We ran r²SCAN+rVV10 on Tl [P63/mmc] and found that its lattice parameter a is 3.487 Å and its unit cell dimension c is 5.513 Å. Measurements on Tl (P63/mmc) find a = 3.456, c = 5.531 Å (alpha, hcp, 293 K).
When PdH [Fm-3m] is calculated with HSE06+D3, the incompressibility is 215 GPa. Experimentally, it has a bulk modulus of 187 GPa (polycrystal, X-ray diffraction in a diamond anvil cell).